Crystal & Symmetry & Case & Functional & Atomic volume [Å^3/atom] & experiment \\
\hline
Co$_3$FeTi$_4$ & P4/mmm & - & EAM (force field) & 14 & - \\
C$_{22}$H$_{14}$N$_2$ & P2$_1$/c & at a pressure of 4 GPa & MACE-MPA-0+D3(BJ) (machine-learned potential) & 8 & C22H14N2 (P21/c) at ambient pressure: volume = 9.59 Å³/atom (293 K, diffraction) \\
AlB$_2$O$_6$Sr & R-3 & - & r2SCAN & 11 & - \\
rhombohedral Lu$_6$MoO$_{12}$ & R-3 & -1% axial strain in the [0001] direction & PET-OMat-S+D3(BJ) (machine-learned potential) & 12 & - \\
Hf$_2$Sn & P6$_3$/mmc & - & HSE06 & 21 & - \\
Na2CdSTe & P3m1 & - & B3PW91 & 27 & - \\
Hg$_4$SeSnTe$_4$ & Imm2 & - & optB88-vdW & 36 & - \\
NiPt$_7$ & Fm-3m & without spin polarization & AM05 & 14 & - \\
Co$_2$InZr & Fm-3m & - & PBEsol & 15 & - \\
PtCo5Al6 & Cmmm & at 2 GPa & EAM (force field) & 13 & - \\
AlPt$_3$ & Cmmm & - & r2SCAN & 15 & - \\
Ti2Fe2Rh2ZnAl & P-4m2 & - & PET-OMat-S (machine-learned potential) & 13 & - \\
ScWMo4 & C2/m & -1% uniaxial strain along [001] & PET-MAD-S 1.6 (machine-learned potential) & 16 & - \\
IrTiZr & Imma & - & PBEsol & 17 & - \\
CoKO$_2$ & R-3m & - & r2SCAN & 11 & CoKO2 (P4/nmm): volume = 14.36 Å³/atom (diffraction) \\
FeNiP & P-62m & - & MACE-MPA-0 (machine-learned potential) & 11 & - \\
BaO$_3$Sr$_3$ & Imm2 & +1% (001) biaxial strain & PBEsol & 27 & - \\
In$_2$N$_7$Sc$_5$ & C2/m & C2/m configuration, 33% heteroatomic pairs & PET-OMAD-S (machine-learned potential) & 12 & - \\
Al$_2$AsGa$_3$P$_4$ & R3m & - & PBEsol & 21 & - \\
ordered Mg$_{0.5}$Cd$_{0.5}$S & P3m1 & -1% (10-10) biaxial strain & PBEsol & 23 & - \\
AlFeLa$_2$Se$_6$ & Fm-3m & - & PET-OMat-S (machine-learned potential) & 23 & - \\
ordered InAs$_{0.875}$Sb$_{0.125}$ & I-42m & - & r2SCAN & 29 & - \\
La$_2$Pt$_3$RhSn$_4$ & P-4m2 & at a pressure of 4 GPa & r2SCAN & 22 & - \\
B$_3$InNP$_3$ & Pm & at a pressure of 12 GPa & LDA & 11 & - \\